Hf1 S8 Zr3 in #115
functional: r2SCAN meta-GGA
volume: 20.7 Å³ per atom

TiRu6Si5 in Cmmm, -0.5% uniaxial strain along [010]
functional: DFT (PBEsol)
volume: 12.5 Å³ per atom

Pt1 Sn2 Te6 in #164
functional: r2SCAN+rVV10
volume: 29.7 Å³ per atom

Ba2 O3 Sr1 in #71, Imm2 site ordering
functional: DFT-LDA
volume: 18.9 Å³ per atom

Ni1 Sc3 Zn2 in #164, pressurized to 3 GPa
functional: PET-MAD-S 1.6 (machine-learned potential)
volume: 16.9 Å³ per atom

MgTiCl6 in R-3
functional: vdW-DF3-opt1
volume: 21.6 Å³ per atom

H1 I3 in #11, pressurized to 3 GPa
functional: r2SCAN+D3(BJ)
volume: 30.2 Å³ per atom

SrCoZn3 in Pm-3m, at 15 GPa
functional: mBEEF
volume: 17.0 Å³ per atom

Co3Sn2S2 in R-3m
functional: PET-OMat-S (machine-learned potential)
volume: 15.8 Å³ per atom
experiment: volume 15.54 Å³/atom (diffraction)

Hf3 In1 P1 in #63
functional: DFT (PBEsol)
volume: 20.2 Å³ per atom

kyanite (Al2SiO5), uniaxial strain ε = +3% along [010]
functional: PET-OMat-S (machine-learned potential)
volume: 9.6 Å³ per atom
experiment: unstrained Al2SiO5 (P-1): volume 9.17 Å³/atom (diffraction)

Al1 B3 N1 P3 in #38
functional: r2SCAN meta-GGA
volume: 11.8 Å³ per atom

ScBiO3 in Cc, at 10 GPa
functional: DFT (PBEsol)
volume: 12.4 Å³ per atom
experiment: ScBiO3 (C2) at ambient pressure: volume 13.73 Å³/atom (diffraction)

Ba1 O9 Sr2 Ti3 in #123
functional: r2SCAN meta-GGA
volume: 12.2 Å³ per atom

B3 Ta3 W1 in #160, pressurized to 3 GPa
functional: MACE-MPA-0 (machine-learned potential)
volume: 12.6 Å³ per atom

B2 MnPd in Pm-3m, -2.4% biaxial strain in the (001) plane
functional: PET-OMat-S (machine-learned potential)
remark: not the ground state
volume: 15.2 Å³ per atom
experiment: unstrained MnPd (Pm-3m): volume 15.63 Å³/atom (diffraction)